DFT results

Crystal & Space group & Case & observed & Method & Remark & Result \\
\hline
Zr$_{2}$V$_{3}$W$_{4}$Mo & Cmm2, no. 35 & under uniaxial strain of +3% in the [010] direction, other dimensions fixed & - & LAK & - & theoretical band gap 0.00 eV \\
CoAgAl2 & P4/mmm & - & - & PET-OMat-S (machine-learned potential) & - & single-crystal elastic constant C44 61.76 GPa \\
Ti$_{3}$Mn$_{3}$InSb & Amm2, no. 38 & +0.8% (001) biaxial strain & - & AM05 & doubtful & net magnetic moment μ 0.58 μB/atom \\
CdZnW$_{2}$O$_{8}$ & P2, no. 3 & - & - & PBEsol & - & shortest bond length from Cd to its first coordination sphere 2.184 Å; longest Cd–neighbour distance in the first coordination sphere 2.334 Å \\
B2 AuMg & - & - & - & r2SCAN & - & electronic DOS in a window of about ±0.2 eV centered on the Fermi energy 0.259 states/eV per atom; average electron speed at the Fermi level 13.64 10⁵ m/s; Voigt–Reuss–Hill shear modulus 33.12 GPa; VRH Young's modulus 88.70 GPa; single-crystal elastic constant C11 111.6 GPa; single-crystal elastic constant C12 82.01 GPa \\
hexagonal GeSb$_{2}$Te$_{4}$ & - & - & - & optB88-vdW & - & electronic DOS in a window of about ±0.2 eV centered on the Fermi energy 0.297 states/eV per atom \\
InBN2 & P-6m2 & - & - & r²SCAN+rVV10 & - & cell volume per atom 15.0 Å3/atom \\
MnCoPtNi & Pmmm, no. 47 & +1.5% (001) biaxial strain & - & PBE & - & net magnetic moment μ 1.13 μB/atom \\
In$_{2}$GaAlS$_{6}$ & Cm, no. 8 & - & - & MACE-MPA-0 (machine-learned potential) & - & Voigt–Reuss–Hill shear modulus 24.65 GPa; VRH Young's modulus 64.58 GPa; polycrystalline Poisson's ratio ν (Hill average) 0.310; polycrystalline P-wave velocity 4.748 km/s; polycrystalline shear wave velocity 2.492 km/s; Debye temperature from elastic constants 297.5 K \\
AgTaP$_{2}$ & R$\bar{3}$m, no. 166 & - & - & PET-OMAD-S (machine-learned potential) & - & lowest zone-centre optic mode frequency (negative when imaginary) 34.67 cm⁻¹ \\
V$_{3}$WO$_{8}$ & Cmmm, no. 65 & keeping the Nb$_{3}$WO$_{8}$ lattice & - & PBEsol & - & theoretical band gap 0.00 eV \\
Li$_{2}$NbAsO$_{6}$ & R3, no. 146 & +3% uniaxial deformation along [0001] & - & PBEsol & - & a 5.042 Å; cell parameter along the c axis 14.39 Å; theoretical density 4.365 g/cm3; avg. NN distance r$_{NN}$ 1.909 Å; shortest bond length from Nb to its first coordination sphere 1.916 Å; longest Nb–neighbour distance in the first coordination sphere 2.079 Å \\
SiGe & P3m1, no. 156 & (0001) plane strained biaxially by +3.6%, remaining dimensions unchanged & Si0.5Ge0.5 (diamond-type random alloy, Fd-3m): highest zone-centre phonon = 490 cm⁻¹ (film, 300 K, Raman scattering) & PET-OMAD-S (machine-learned potential) & without LO-TO splitting & ω$_{max}$(Γ) 430 cm⁻¹ \\
In$_{2}$GeSiO$_{7}$ & Cm, no. 8 & -1% (010) biaxial strain & - & PBEsol & - & cell volume per atom 12.3 Å3/atom \\
AlNbO$_{4}$ & Pnc2, no. 30 & (100) plane strained biaxially by -2.25%, remaining dimensions unchanged & - & HSE03 & - & theoretical band gap 4.41 eV \\
Y$_{3}$Au$_{3}$Sb$_{4}$ & I$\bar{4}$3d, no. 220 & -2.4% (001) biaxial strain & - & PET-MAD-S 1.6 (machine-learned potential) & - & E$_{strained}$ − E$_{unstrained}$ 12.96 meV/atom; average of the two in-plane principal stresses (tension taken as positive) -3.630 GPa \\